crystal	space group	case	functional	remark	result
Cu2KS3	Cmcm, no. 63	-	DFT (r2SCAN)	-	density 3.48 g/cm3; decomposition energy (negative if stable) 29 meV atom⁻¹; cohesive energy 3.48 eV per atom; DOS at EF 0.35 per eV per atom
LaIrCu	Imma	(013) surface	DFT (r2SCAN)	-	E_surf 1.15 J/m2
Zr2HfC2(010)	C2/m, no. 12	-	DFT (r2SCAN)	-	E_surf 2.39 J/m2
beta-Sr2SiO4	P2_1/c, no. 14	-	an estimate of Ce³⁺'s light (PBEsol ΔSCF and a learned potential's force constants)	-	predicted Stokes shift ΔS of the Ce³⁺ activator 0.59 eV; estimated FWHM of each of the two Ce³⁺ emission bands at 300 K 300 meV
ordered CdTe0.25Se0.75(100)	P-43m, no. 215	-	r2SCAN+rVV10	-	E_surf 0.52 J/m2
ordered Mg0.8Hg0.2S(11-23)	R3m, no. 160	-	DFT (r2SCAN)	-	E_surf 0.67 J/m2
Zn2AuAlS4	I-42m	-	r2SCAN+rVV10	-	calculated electronic band gap 1.93 eV
NiSi64	R-3m	Al on Si's site	the study of a defect (r2SCAN, against HSE06's band edges)	-	E_form (mid-gap Fermi level, growth conditions favoring the defect) 1.44 eV
Mo8Ga41O	P1	no spin	DFT (r2SCAN)	-	formation energy -0.16 eV per atom
Ba2Ge2Se5	Pnma	-	DFT (r2SCAN)	-	calculated Eg^dir 1.73 eV
Ni16FeCa2	R3m, no. 160	-	DFT (r2SCAN)	-	density 7.56 g/cm3; decomposition energy (negative if stable) 21 meV atom⁻¹; cohesive energy 4.44 eV per atom; DOS at EF 0.91 per eV per atom
Ag3CuS2	I41/a	-	DFT (r2SCAN)	-	formation energy -0.15 eV per atom
SnGa16Ge7S8(114)	I-4, no. 82	-	DFT (r2SCAN)	-	E_surf 0.70 J/m2
Y3AgN	Pnma	-	DFT (r2SCAN)	-	formation energy -0.92 eV per atom
CsYS4	P4/nbm	(001) surface	r2SCAN+rVV10	may be polar	E_surf 1.00 J/m2
Sr16Co7InNb8O48	Fm-3m	-	Slack's formula on r2SCAN+U's elastic constants	-	Slack-model lattice thermal conductivity κL at 300 K 6.3 W m⁻¹ K⁻¹
Pb2ZrTiO6	P4mm	-	DFT (r2SCAN)	-	calculated Eg^dir 3.38 eV
Hf3GeO8	I-42m, no. 121	-	G0W0 with the Bethe-Salpeter equation (from r2SCAN)	-	lowest G₀W₀-BSE excitation energy at Q = 0 6.39 eV; calculated binding energy of the exciton associated with the optical gap 0.74 eV
CrB-type YGe(111)	-	-	DFT (r2SCAN)	on (111), next to Ge and Y	r²SCAN barrier height Eb for dissociative chemisorption of gaseous H2 0.217 eV; r2SCAN H2* dissociation barrier 0.44 eV; H2 dissociation TS energy (r2SCAN) 0.22 eV; E_ads(dissociated H2, adjacent fragments, r2SCAN) -0.26 eV
Hf16Zn15CuO48	P1, no. 1	-	DFT (r2SCAN)	-	formation energy -2.84 eV per atom
LiMgPdSb	F-43m	(110) surface	r2SCAN+rVV10	-	work function Φ 3.71 eV
Al8FeHo2	P4/mmm, no. 123	-	DFT (r2SCAN)	-	volume per atom 17.8 Å³ per atom
Ba5Ga6O14	Cmc21	interstitial O	DFT (r2SCAN)	for that concentration alone	single-atom oxygen binding energy in the host -0.42 eV
BeCu2GeTe4	I-42m, no. 121	elements: metals	DFT (r2SCAN)	-	energy cost of the most favourable interchange of two atoms of different species -0.01 eV